Calculated properties

According to PBE+U, Ba1 Fe2 Ge2 O8 (P3̄c1, #165) has an a of 5.587 Å and a c-axis length of 16.54 Å. According to PBE+U, Ag2 Mn3 O8 Ti1 (Cmc2₁, #36) has a ΔH_f of -1.83 eV/atom. According to GGA-PBE, cubic GeTe (+3% (001) biaxial strain, out-of-plane dimension fixed) (remark: doubtful) has a strain energy E_s of 20.11 meV atom⁻¹. According to PET-OMat-S (machine-learned potential), Nb1 S4 V1 (Cmmm, #65) has a ΔH_f of -0.79 eV/atom. According to DFT-LDA, Hf1 N4 Nb2 V1 (P2/m, #10) (-1.6% equibiaxial strain in (100)) has a DOS within ~0.2 eV of E_F of 0.530 states/eV per atom, a strain energy E_s of 7.652 meV atom⁻¹ and a mean in-plane stress (negative in compression) of -7.334 GPa. According to DFT-LDA, cubic Na₃PSe₄ (I4̄3m, #217) has a G_Hill of 8.28 GPa, a Young's modulus E in the Hill approximation of 22.57 GPa, an elastic stiffness constant C11 of 45.81 GPa, an elastic stiffness constant C12 of 18.38 GPa and an elastic stiffness constant C44 of 5.83 GPa. At the r²SCAN+rVV10 level, L12 Fe₃Pt (Pm3̄m, #221) shows a DOS within ~0.2 eV of E_F of 0.974 states/eV per atom, an average electron speed at the Fermi level of 3.099 10⁵ m/s, a spin polarization near the Fermi level of -69.16 % and a largest atomic spin magnetic moment of 2.959 μB. When Fe3Pt (Pm-3m) is measured, the ordered moment is 2.7 μB (for Fe). At the HSE level, a freestanding sheet of Cl2 Mg1 shows a theoretical energy gap of 7.51 eV. According to PBE+D3(BJ), Hf1 Pt1 S4 (P2/m, #10) (remark: without LO-TO splitting) has an ω_max(Γ) of 347 cm⁻¹. At the revTPSS level, ordered NaTa₀.₅Nb₀.₅O₃ (P4/mmm, #123) shows a theoretical energy gap of 1.69 eV. At the LAK level, O3 Sc1 Y1 (P6₃/mmc, #194) (+1.5% equibiaxial strain in (0001)) shows a theoretical energy gap of 3.71 eV. Measurements on O3 Sc1 Y1 (amorphous) find a band gap of 6.0 eV (film). According to PET-MAD-S 1.6 (machine-learned potential), As2 Cd1 Pb1 (P4̄m2, #115) (under 2 GPa) has a mean atomic volume of 28.8 Å3/atom.